Computed values

- rubidium hexafluororuthenate(V) in R-3m: DFT (LDA) computed band gap 0.98 eV
- Ge2C in I-4m2: AM05 computed band gap 0.00 eV
- ZrRhAl2 in P4/mmm: DFT (LDA) computed band gap 0.00 eV
- γ-indium monoselenide in R3m, under 3 GPa pressure: GW (G0W0@PBEsol) computed band gap 1.11 eV; vs experimental value: InSe (γ, R3m) at ambient pressure: band gap = 1.25 eV (single crystal, 298 K, PL peak energy, exfoliated multilayer flake about 20 nm thick, photoluminescence)
- Ca2BiIO6 in R3: DFT-PBEsol computed band gap 1.49 eV
- TaPt2Ag in I4/mmm: hybrid DFT (HSE06) computed band gap 0.00 eV
- MgAcGeBr in R-3m, under 1 GPa pressure: DD-PBE0 computed band gap 1.40 eV
- chromium in Im-3m: hybrid DFT (HSE06) computed band gap 0.00 eV; vs experimental value: band gap = 0 eV (bcc, a metal, no gap)
- KBiS2 in P-3m1: hybrid DFT (HSE06) computed band gap 1.92 eV; vs experimental value: KBiS2 (R-3m): band gap = 1.55 eV (powder, diffuse reflectance)
- NaAu2AlF6 in R-3, fixed NaAg2AlF6 cell: hybrid DFT (HSE06) computed band gap 2.42 eV
- TiWSeTe3 in P3m1: DFT (r2SCAN) computed band gap 0.00 eV
- Cr2CSn in P63/mmc: hybrid DFT (HSE06) computed band gap 0.00 eV
- Sc2InN3 in P-3m1, (0001) biaxial strain, ε = -3.6%: evGW@r2SCAN computed band gap 2.06 eV
- Hf2SnSe6 in R-3: HSE06+D3(BJ) computed band gap 0.53 eV
- ordered Ge0.5Sn0.5Se in P4/mmm: hybrid DFT (HSE06) computed band gap 0.00 eV
- vanadium monoboride in Pnma, fixed MnB cell: DFT-PBEsol computed band gap 0.00 eV; vs experimental value: unstrained VB (Cmcm): band gap = 0 eV (metallic, no gap)
- ordered Hf0.75Zr0.25GeSb in I4mm: hybrid DFT (HSE06) computed band gap 0.00 eV
- Ba3OSe2 in P-3m1: WC computed band gap 1.74 eV
- In6GaP7 in R3m: DFT-PBEsol computed band gap 0.45 eV
- CoInO4 in P21/c: PBEsol+DMFT computed band gap 0.00 eV
- ordered Sr0.5Ca0.5Ag2 in Cm: OFR2 computed band gap 0.00 eV
- 3R-molybdenum ditelluride, under 1.5 GPa pressure: B1WC computed band gap 1.33 eV; vs experimental value: MoTe2 (2H, P63/mmc) at ambient pressure: band gap = 1.0 eV (indirect, bulk)
- SrMg2N2 in P-3m1, (0001) biaxial strain, ε = +1%: r2SCAN0 computed band gap 3.99 eV
- yttrium monocarbide in R-3m, fixed YB cell: DFT (LDA) computed band gap 0.00 eV
- boron phosphide in P-6m2: HSE03 computed band gap 0.00 eV; vs experimental value: BP (adamantine, F-43m): band gap = 2.0 eV (300 K)
- CsRbHOCl in P1, (001) biaxial strain, ε = +0.75%: GW (G0W0@HSE06) computed band gap 6.03 eV
- Lu4N2TeSSe in Cm: SCAN0 computed band gap 2.80 eV
- Sr2Mn2SnGe in Imma: hybrid DFT (HSE06) (remark: not the ground state) computed band gap 0.00 eV
- ordered Ba0.5Ca0.5As6 in Pm: hybrid DFT (HSE06) computed band gap 0.00 eV
- SrPt2Ga3 in P6/mmm: hybrid DFT (HSE06) computed band gap 0.00 eV
- ordered Al1.5Ga0.5O3 in Cm: hybrid DFT (HSE06) computed band gap 5.82 eV; vs experimental value: Al1.5Ga0.5O3 (alloy, R-3c): band gap = 7.88 eV (film, XPS energy-loss onset)
- LaZn3Si in I4mm: hybrid DFT (HSE06) computed band gap 0.00 eV